{"compound": "Rb₃LiCo₂F₉", "space_group": "P1̄", "method": "HSE06 hybrid DFT", "computed band-gap energy [eV]": 0.32}
{"compound": "Fe₂GeP", "space_group": "P2₁/c", "method": "r2SCAN meta-GGA", "C44 [GPa]": 118, "C55 [GPa]": 122, "C66 [GPa]": 90.3, "C15 [GPa]": 4.4, "C25 [GPa]": 10.8, "C35 [GPa]": 1.1}
{"compound": "Na₂CuSbS₃", "space_group": "P2₁/c", "method": "r2SCAN meta-GGA", "computed band-gap energy [eV]": 1.53, "measured": "band gap 1.8 eV (monoclinic Na2CuSbS3 type, powder, diffuse reflectance spectroscopy)"}
{"compound": "LaTmS₃", "space_group": "P2₁/m", "method": "r2SCAN meta-GGA", "mean atomic volume [Å³ per atom]": 23.4, "measured": "LaTmS3 (Pnma): volume 23.19 Å³/atom (193 K, diffraction)"}
{"compound": "CaCu3In2", "space_group": "Cmcm", "method": "r2SCAN meta-GGA", "ε2^inter(3 eV)": 7.2, "ε2^inter(5 eV)": 5.2}
{"compound": "Ca₂Rh₃GaGe₄", "space_group": "P4̄m2", "method": "r2SCAN meta-GGA", "Drude plasma frequency [eV]": 4.59, "root-mean-square Fermi velocity [×10⁵ m/s]": 5.29, "product of resistivity and mean free path [×10⁻¹⁶ Ω m²]": 12.9, "ωp,min [eV]": 2.72, "ħω_p (max) [eV]": 5.28, "ρ0λ along the best axis [×10⁻¹⁶ Ω m²]": 9.84}
{"compound": "MgZrAs₂", "space_group": "R3̄m", "method": "r2SCAN meta-GGA", "real dielectric function ε1(633 nm)": -1.4, "imaginary part of the dielectric function at 633 nm": 11}
{"compound": "Sc₂Zn₃Sn₃", "space_group": "Pmmm", "method": "r2SCAN meta-GGA", "per-atom electron population of the occupied Sn(5p) states": 3.2, "band center ε_5p − EF of occupied Sn states [eV]": -3.62}
{"compound": "Na₂CeNpCl₈", "space_group": "P1̄", "method": "r2SCAN+U", "enthalpy of formation [eV per atom]": -2.37}
{"compound": "La₂NiPt", "space_group": "Amm2", "method": "r2SCAN meta-GGA", "shortest Ni–Pt bond length [Å]": 2.87, "shortest La–Ni bond length [Å]": 3.03, "shortest La–Pt bond length [Å]": 3.04}
{"compound": "K₄Na₃AgCl₈", "space_group": "R3̄m", "method": "r2SCAN+rVV10", "me* in the ab plane [m_0]": 0.45, "me* along c [m_0]": 0.47}
{"compound": "BaCo(PO₄)F", "space_group": "P2₁2₁2₁", "method": "r2SCAN+U", "bulk modulus [GPa]": 77}
{"compound": "CoZnSb", "space_group": "Pnma", "method": "r2SCAN meta-GGA", "EFG tensor eigenvalue Vzz for Co [×10²¹ V/m²]": -1.60, "EFG asymmetry (Co)": 0.84, "modulus of the cobalt nuclear quadrupole coupling e²Qq/h [MHz]": 16.2, "highest-frequency Co NQR line [MHz]": 3.22, "EFG tensor eigenvalue Vzz for Zn [×10²¹ V/m²]": -5.58, "EFG asymmetry (Zn)": 0.74}
{"compound": "LaNiGaN", "space_group": "P4/nmm", "method": "r2SCAN meta-GGA", "average interband dielectric loss factor ε″ over the 800–2500 nm band": 12}
{"compound": "Li5FeO4", "space_group": "Pbca", "method": "HSE06 hybrid DFT", "computed band-gap energy [eV]": 4.54}
{"compound": "Ba2Pd6As3", "space_group": "P-62m", "method": "r2SCAN meta-GGA", "absorption cross section per unit volume of a small sphere in water from 400 to 700 nm [μm²/μm³]": 19, "absorption cross section per unit volume of a small sphere in water from 700 to 1350 nm [μm²/μm³]": 5.7}
{"compound": "CuSeF₆", "space_group": "P1̄", "method": "r2SCAN shifted to the HSE06 gap", "long-wavelength limit of the optical refractive index n∞": 1.79, "optical dielectric constant": 3.19, "n(589 nm)": 1.86, "Δn(λ → ∞)": 0.156, "birefringence value (Δn) at λ = 589 nm": 0.214, "Abbe coefficient": 12}
{"compound": "BaAgBiSe₃", "space_group": "P2₁/m", "method": "r2SCAN+rVV10", "electron effective mass along [010] [m_0]": 0.15, "conduction-band effective mass at 3° from the a axis [m_0]": 0.45, "electron effective mass in a direction tilted 3 degrees from the perpendicular to the ab plane [m_0]": 11}
{"compound": "C₁₀H₁₀ClN₃O₂S", "space_group": "P1̄", "method": "r2SCAN+rVV10", "Bader volume averaged over C sites [Å^3]": 9.2, "Bader volume averaged over H sites [Å^3]": 5.9, "Bader volume averaged over O sites [Å^3]": 16.5, "Bader volume averaged over N sites [Å^3]": 11.4, "Bader volume averaged over S sites [Å^3]": 24.9, "Bader volume averaged over Cl sites [Å^3]": 31.0}
{"compound": "InAl₂B₂₈", "space_group": "P1", "method": "r2SCAN meta-GGA", "closest B–B contact distance [Å]": 1.73, "shortest Al–B bond length [Å]": 2.06, "shortest In–B bond length [Å]": 2.37}
{"compound": "Li₃Al(BO₃)₂", "space_group": "P1̄", "method": "r2SCAN meta-GGA", "effective mass mn* for electrons 11° away from [111] [m_0]": 0.49, "effective mass mn* for electrons 24° away from [101̄] [m_0]": 0.66, "effective mass mn* for electrons 14° away from [11̄1] [m_0]": 0.77}
{"compound": "Cu₈ZnIn₂", "space_group": "Immm", "method": "r2SCAN meta-GGA", "real dielectric function ε1(633 nm)": -15, "imaginary part of the dielectric function at 633 nm": 6.2}
{"compound": "LaZrCo₁₀", "space_group": "Pmmm", "method": "r2SCAN meta-GGA", "EFG tensor eigenvalue Vzz for La [×10²¹ V/m²]": 10.7, "EFG asymmetry (La)": 0.65, "modulus of the lanthanum nuclear quadrupole coupling e²Qq/h [MHz]": 53.4, "highest-frequency La NQR line [MHz]": 10.9, "EFG tensor eigenvalue Vzz for Zr [×10²¹ V/m²]": 11.0, "EFG asymmetry (Zr)": 0.04}
{"compound": "Al₃Te₄", "space_group": "R3̄m", "method": "r2SCAN+rVV10", "ε2^inter(3 eV)": 16, "ε2^inter(5 eV)": 14}